Computed values

Calculations on a two-dimensional structure of niobium(IV) sulfide (NbS$_2$) with GGA-PBEsol (remark: without LO-TO splitting) yield a maximum zone-center phonon frequency (no LO-TO splitting) of 404 cm-1.

Calculations on hexagonal close-packed nickel with MACE-MPA-0 (machine-learned potential) (remark: without LO-TO splitting) yield a maximum zone-center phonon frequency (no LO-TO splitting) of 284 cm-1.

With GGA-PBEsol, we obtain for Hf$_3$SiO$_8$ (P$\bar{4}$m2) (remark: without LO-TO splitting) a maximum zone-center phonon frequency (no LO-TO splitting) of 749 cm-1.

Calculations on TaSiC$_2$ (P3m1) with GGA-PBE (remark: without LO-TO splitting) yield a maximum zone-center phonon frequency (no LO-TO splitting) of 713 cm-1.

When Si0.5Ge0.5 (diamond-type random alloy, Fd-3m) is measured, the highest zone-centre phonon is 490 cm⁻¹ (film, 300 K, Raman scattering). With Tersoff (force field), we obtain for ordered Si$_{0.5}$Ge$_{0.5}$ (P3m1) (+1% biaxial strain parallel to (0001)) (remark: without LO-TO splitting) a maximum zone-center phonon frequency (no LO-TO splitting) of 499 cm-1.

With GGA-PBE, we obtain for CuPt-ordered InGaAs2 (R3m) (+3.6% biaxial strain in the (0001) plane, other dimensions held) (remark: without LO-TO splitting) a maximum zone-center phonon frequency (no LO-TO splitting) of 226 cm-1.

With GGA-PBEsol, we obtain for CdMnS2 (P-3m1) (remark: not the ground state; without LO-TO splitting) a maximum zone-center phonon frequency (no LO-TO splitting) of 260 cm-1.

With r²SCAN, we obtain for hcp elemental cadmium (under an applied pressure of 6 GPa) (remark: without LO-TO splitting) a maximum zone-center phonon frequency (no LO-TO splitting) of 127 cm-1.

Calculations on tin triphosphide (SnP$_3$) (R$\bar{3}$m) with GGA-PBEsol (remark: without LO-TO splitting) yield a maximum zone-center phonon frequency (no LO-TO splitting) of 379 cm-1.

Calculations on CuPt-ordered In2PAs (R3m) with GGA-PBE (remark: without LO-TO splitting) yield a maximum zone-center phonon frequency (no LO-TO splitting) of 291 cm-1.

Calculations on cubic LaAlO3 (Pm-3m) (+3.38% shear strain between [001] and [110]) with GGA-PBEsol (remark: without LO-TO splitting) yield a maximum zone-center phonon frequency (no LO-TO splitting) of 692 cm-1.

With MACE-MPA-0 (machine-learned potential), we obtain for RuWCN (Pmm2) (remark: without LO-TO splitting) a maximum zone-center phonon frequency (no LO-TO splitting) of 495 cm-1.

Calculations on PbBr2 (Cmce) (+1% biaxial strain in the (001) plane) with r2SCAN+rVV10 (remark: without LO-TO splitting) yield a maximum zone-center phonon frequency (no LO-TO splitting) of 144 cm-1.

With SevenNet-l3i5 (machine-learned potential), we obtain for PbSi$_5$Ge$_6$ (Cm) (remark: without LO-TO splitting) a maximum zone-center phonon frequency (no LO-TO splitting) of 352 cm-1.

When unstrained KNbO3 (orthorhombic perovskite, Amm2) is measured, the highest zone-centre phonon is 600 cm⁻¹ (ceramic, 300 K, Raman). Calculations on tetragonal potassium metaniobate (-1.5% strain applied along the [110] axis) with r²SCAN (remark: without LO-TO splitting) yield a maximum zone-center phonon frequency (no LO-TO splitting) of 635 cm-1.

With GGA-PBE, we obtain for AgNaO (I4/mmm) (uniaxial ε_[001] = +2%, ε$_⊥$ = 0) (remark: without LO-TO splitting) a maximum zone-center phonon frequency (no LO-TO splitting) of 480 cm-1.